{"compound": "K5OI2Br", "space_group": "Immm", "method": "r2SCAN+rVV10", "atomic volume [A^3/atom]": 34.8}
{"compound": "Zr2NiPt", "space_group": "Amm2", "method": "DFT (r2SCAN)", "real permittivity ε′ at 633 nm": 0.81, "ε″(633 nm)": 19}
{"compound": "C11H16N2O3", "space_group": "P-1", "method": "r2SCAN+rVV10", "average Bader volume of C [Å3]": 8.4, "average Bader volume of H [Å3]": 6.0, "average Bader volume of O [Å3]": 15.8, "average Bader volume of N [Å3]": 10.1}
{"compound": "CsSrBr2Cl", "space_group": "P4/mmm", "method": "r2SCAN+rVV10", "nearest-neighbour Sr–Cl distance [Å]": 2.80, "nearest-neighbour Sr–Br distance [Å]": 2.97, "nearest-neighbour Cs–Br distance [Å]": 4.08}
{"compound": "HfAu4", "space_group": "Pnma", "method": "DFT (r2SCAN)", "bulk modulus [GPa]": 163}
{"compound": "Sc2MgZnGa2", "space_group": "P-6m2", "method": "DFT (r2SCAN)", "enthalpy of formation [eV per atom]": -0.47}
{"compound": "C12H20Si2", "space_group": "C2221", "method": "r2SCAN+SOC", "VB spin splitting [meV]": 1, "conduction band spin-splitting energy [meV]": 0.00}
{"compound": "Mg3Pt12Ga", "space_group": "P4/mmm", "method": "DFT (r2SCAN)", "DOS(EF) (with SOC) [per eV per atom]": 0.86}
{"compound": "Zr3RhPdAuZn3", "space_group": "P-6", "method": "DFT (r2SCAN)", "DOS(EF) (with SOC) [per eV per atom]": 0.52}
{"compound": "WCrCoIr", "space_group": "Pmmm", "method": "DFT (r2SCAN)", "n(W 5d) per atom summed over filled states": 5.0, "mean energy of the filled tungsten 5d states measured from the Fermi level [eV]": -3.17, "n(Cr 3d) per atom summed over filled states": 5.1, "mean energy of the filled chromium 3d states measured from the Fermi level [eV]": -2.05, "n(Co 3d) per atom summed over filled states": 7.8, "mean energy of the filled cobalt 3d states measured from the Fermi level [eV]": -1.99}
{"compound": "Ti2NbTe", "space_group": "P4/mmm", "method": "DFT (r2SCAN)", "real permittivity ε′ at 633 nm": 1.9, "ε″(633 nm)": 19}
{"compound": "Mg4RuPtSi2", "space_group": "P-6m2", "method": "DFT (r2SCAN)", "interband imaginary permittivity ε″ at 3 eV": 12, "interband imaginary permittivity ε″ at 5 eV": 8.8}
{"compound": "NaGaTe2", "space_group": "I4/mcm", "method": "r2SCAN+rVV10", "atomic volume [A^3/atom]": 28.3}
{"compound": "NbP2S6", "space_group": "P1", "method": "r2SCAN+rVV10", "elastic constant C44 [GPa]": 8.8, "elastic constant C55 [GPa]": 8.5, "elastic constant C66 [GPa]": 25.1, "elastic constant C14 [GPa]": 0.0, "elastic constant C15 [GPa]": 2.9, "elastic constant C16 [GPa]": 0.1}
{"compound": "NiAu4Zn3", "space_group": "P4/mmm", "method": "DFT (r2SCAN)", "average Bader volume of Ni [Å3]": 10.9, "average Bader volume of Au [Å3]": 19.2, "average Bader volume of Zn [Å3]": 11.1}
{"compound": "Ca2YZn9", "space_group": "R-3m", "method": "DFT (r2SCAN)", "atomic volume [A^3/atom]": 17.9}
{"compound": "Y4Te2SeS4", "space_group": "C2/m", "method": "r2SCAN+rVV10", "Vzz at the Y nucleus [×10²¹ V/m²]": 2.13, "ηQ(Y)": 0.43, "Vzz at the Te nucleus [×10²¹ V/m²]": 75.6, "ηQ(Te)": 0.08, "Vzz at the Se nucleus [×10²¹ V/m²]": -2.62, "ηQ(Se)": 0.79}
{"compound": "Pd(NO3)2·2H2O", "space_group": "P21/c", "method": "r2SCAN+rVV10 shifted to the HSE06 gap", "refractive index for 589 nm light polarised at an angle of 27° to the a-axis": 1.63, "n (E ∥ b, λ = 589 nm)": 1.82, "n at 589 nm along the indicatrix axis 34° from the crystallographic c axis": 1.87}
{"compound": "La2Ni3IrAs4", "space_group": "P-4m2", "method": "DFT (r2SCAN)", "nearest-neighbour Ni–As distance [Å]": 2.39, "nearest-neighbour Ir–As distance [Å]": 2.51, "nearest-neighbour La–As distance [Å]": 3.19}
{"compound": "SrLa5Bi6", "space_group": "C2/m", "method": "r2SCAN+rVV10", "mean energy of the filled bismuth 6p states measured from the Fermi level [eV]": -1.20}
{"compound": "Cs4CuSb2Cl12", "space_group": "C2/m", "experimental value": "band gap = 1.0 eV (monoclinic layered vacancy-ordered perovskite, UV-Vis spectroscopy)", "method": "hybrid DFT (HSE06)", "calculated band gap [eV]": 1.45}
{"compound": "FeBrCl", "space_group": "Cmc21", "method": "hybrid DFT (HSE06)", "calculated smallest valence-to-conduction band separation at the same k-point [eV]": 3.08}
{"compound": "Sc(O2)(PO4)", "space_group": "P21/c", "method": "hybrid DFT (HSE06)", "calculated smallest valence-to-conduction band separation at the same k-point [eV]": 4.52}
{"compound": "Hf3CoAl3Si2", "space_group": "P-62m", "method": "DFT (r2SCAN)", "remark": "metallic, and in good metals electrons carry most of the heat", "bulk modulus divided by modulus of rigidity": 1.69, "longitudinal acoustic velocity [km/s]": 5.50, "transverse wave speed cT [km/s]": 3.16, "vm [km/s]": 3.51, "Debye temperature [K]": 415, "minimal lattice thermal conductivity (k_min) [W/m·K]": 1.0}
{"compound": "Ba4IrIn", "space_group": "C2/c", "method": "DFT (r2SCAN)", "magnetic moment at the In site [μ_B]": -0.14}
{"compound": "Am(IO3)3", "space_group": "P21/c", "method": "DFT (r2SCAN)", "nearest-neighbour I–O distance [Å]": 1.80, "nearest-neighbour Am–O distance [Å]": 2.33}
{"compound": "BaSrRh2Si2", "space_group": "P4mm", "method": "r2SCAN+rVV10", "real permittivity ε′ at 633 nm": 0.41, "ε″(633 nm)": 9.8}
{"compound": "Sc6Fe2Bi", "space_group": "Immm", "method": "DFT (r2SCAN)", "DOS(EF) (with SOC) [per eV per atom]": 0.63}
{"compound": "Pt6Cu2Al", "space_group": "P42/mnm", "method": "DFT (r2SCAN)", "bandgap calculated with spin–orbit coupling (SOC) [eV]": 0.00}
{"compound": "Ti3Al5", "space_group": "I4/mmm", "method": "DFT (r2SCAN)", "color coordinate L*": 79, "CIELAB a*": 1, "CIELAB b* (+ yellow, − blue)": 2, "C* value in CIELAB color space": 2}
{"compound": "La2Rh2Sb", "space_group": "P4/mbm", "method": "DFT (r2SCAN)", "interband imaginary permittivity ε″ at 0.5 eV": 51, "interband imaginary permittivity ε″ at 0.75 eV": 40, "interband imaginary permittivity ε″ at 1 eV": 25, "interband imaginary permittivity ε″ at 1.25 eV": 22, "interband imaginary permittivity ε″ at 1.5 eV": 26, "interband imaginary permittivity ε″ at 2 eV": 20}
{"compound": "AgNbTe2", "space_group": "Cm", "method": "r2SCAN+rVV10", "DOS(EF) (with SOC) [per eV per atom]": 0.23}